| Formula | Symmetry | System | Method | Remark | Magnetic moment per atom [μB per atom] | observed |
|---|---|---|---|---|---|---|
| cubic BaSrScRuO6 | F-43m | - | AM05 | not the ground state | 0.24 | - |
| cubic PbCrF6 | Fm-3m | - | DFT (r2SCAN) | - | 0.25 | - |
| trigonal VZr3Se5Te3 | P3m1 | using the VPt3Se5Te3 cell parameters | rVV10 | - | 0.11 | - |
| tetragonal UPd2Ge2 | I4/mmm | - | r²SCAN+SOC | - | 0.00 | - |
| MnFe2Si | P42/mmc | - | optPBE-vdW | - | 0.75 | MnFe2Si (Fm-3m): saturation moment per atom = 0.65 μB (magnetization) |
| tetragonal Sc3CoPt2 | P4/mmm | at a pressure of 4 GPa | DFT-PBEsol | doubtful | 0.06 | - |
| trigonal CrVHfN3 | P3m1 | - | SOGGA11 | - | 0.38 | - |
| cubic HfPdFeGa | F-43m | - | DFT-PBEsol | not the ground state | 0.23 | - |